r²SCAN run on Ru9Pt in #187, at 1.5 GPa finished: volume = 13.6 Å³ per atom
r²SCAN run on CsLiSO in #156 finished: volume = 25.7 Å³ per atom
MACE-MPA-0+D3(BJ) (machine-learned potential) run on Sc2HfSiO7 in #8 finished: volume = 13.1 Å³ per atom
PET-OMat-S (machine-learned potential) run on InGa2BAs4 in #156 finished: volume = 22.6 Å³ per atom
r²SCAN run on FeSi-type OsSi, +2% biaxial strain in the (111) plane finished: volume = 13.9 Å³ per atom [lab value: unstrained OsSi (P213): volume = 13.22 Å³/atom (diffraction)]
PBE run on ZnTiCS in #160 finished: volume = 16.8 Å³ per atom
MACE-MPA-0 (machine-learned potential) run on CoNiAl2 in #44 finished: volume = 11.8 Å³ per atom
MACE-MPA-0 (machine-learned potential) run on Ga2AlSb3 in #119 finished: volume = 29.8 Å³ per atom
PBE run on Mg2TiGeO6 in #146, -0.5% biaxial strain in the (0001) plane finished: volume = 10.2 Å³ per atom
PBEsol run on MoZrS4 in #65, at 1 GPa finished: volume = 20.1 Å³ per atom
PBE run on SnTiC2 in R-3m, at 6 GPa finished: volume = 11.8 Å³ per atom
PBE run on SnSi2Ge3 in I-4m2 finished: volume = 24.5 Å³ per atom
GFN1-xTB (tight binding) run on ordered Si0.5Sn0.5 in #194 finished: volume = 19.0 Å³ per atom
PBE run on fluorite-type PtSn2 in Fm-3m finished: volume = 23.8 Å³ per atom [lab value: volume = 22.19 Å³/atom (diffraction)]
SevenNet-l3i5 (machine-learned potential) run on marcasite-type RuAs2 in #58, -1.5% uniaxial strain along [010] finished: volume = 17.2 Å³ per atom [lab value: unstrained RuAs2 (Pnnm): volume = 16.61 Å³/atom (diffraction)]
PBE run on CdMnS2 in #164 (remark: not the ground state) finished: volume = 19.3 Å³ per atom